First-principles data

AuCl, sheet, -0.5% in-plane biaxial strain by PBE+D3 (remark: doubtful) => hole mass (harmonic mean over directions) 0.373 m_e
BiSc2InN4 in #123 by PBE => elastic constant C33 266.7 GPa, elastic constant C44 85.90 GPa
HfGeO4 in #113 by PBE => mean electron mass 0.43 electron masses
PdPtNi in P3m1 by MACE-MPA-0 (machine-learned potential) => lowest optical phonon at the zone centre (negative if imaginary) 73.78 cm⁻¹
RuRh in #166, biaxially strained by -0.75% in the (11-20) plane by PBE => volume 13.8 Å³ per atom
CuSO4 in #216 by WC => volume 20.4 Å³ per atom [experimental value: CuSO4 (Pnma): volume = 11.36 Å³/atom (diffraction)]
Sr3NbRu2O9 in #65, biaxially strained by -1% in the (001) plane by PBE => volume 12.6 Å³ per atom
PdNiGe2 in #31, ε_[010] = -1.2%, uniaxial by PBEsol (remark: doubtful) => energy relative to the unstrained cell 0.972 meV/atom